rev-vdW-DF2 predicts that rock-salt barium selenide in Fm3̄m has a TO phonon frequency at Γ of 108 cm-1. When it is measured, the zone-centre TO phonon is 100 cm⁻¹.
revPBE predicts that trirutile cobalt tantalate has a formation enthalpy of -2.22 eV per atom.
r²SCAN+D3 predicts that cubic Laves phase cerium dialuminide has a formation enthalpy of -0.50 eV per atom. In experiments on it, the formation enthalpy is -42 kcal/mol (298 K).
PBE0 predicts that spinel manganese thiochromite has a lattice parameter a of 10.149 angstrom. In experiments on it, a = 10.129 Å (spinel).
G₀W₀@HSE06 predicts that CsCl-type cesium auride in Pm3̄m (at the r2SCAN geometry) has a calculated smallest direct band-gap energy E_g,dir of 3.03 eV.
LC-ωPBE gives Ba2ZnWO6 in Fm-3m (on the r2SCAN structure) a calculated smallest direct band-gap energy E_g,dir of 10.03 eV.
RPBE predicts that Y211 (BaY₂CuO₅) in Pnma has a lattice parameter a of 12.342 angstrom, a unit-cell edge length b of 5.748 angstrom and a c of 7.350 angstrom. In experiments on it, a = 12.175, b = 5.659, c = 7.129 Å (293 K, diffraction, on the paper's own axes).
DFT-HSE06 predicts that V₅Ge₃ in I4/mcm has a formation enthalpy of -0.56 eV per atom. Experimentally, it has a formation enthalpy of -331.8 kJ/mol (tetragonal, 298 K).
PBE0 gives NaCl-type tin monotelluride a calculated smallest direct band-gap energy E_g,dir of 0.73 eV. Measurements on it find a band gap of 0.18 eV.
OFR2 gives α-bismuth(III) telluride (remark: without LO-TO splitting) a highest-frequency Γ mode without LO–TO splitting of 144 cm-1. In the lab, Bi2Te3 (R-3m) shows a highest zone-centre phonon of 132.1 cm⁻¹ (Raman).
BEEF-vdW gives C-type yttrium(III) oxide an incompressibility of 134 GPa. Measurements on Y2O3 (Ia-3) find a bulk modulus of 143 GPa.
vdW-DF-cx predicts that tantalum trichloride (TaCl₃) in C2/m has a lattice parameter a of 6.116 angstrom, a unit-cell edge length b of 9.765 angstrom, a c of 6.437 angstrom and a β of 106.16 deg.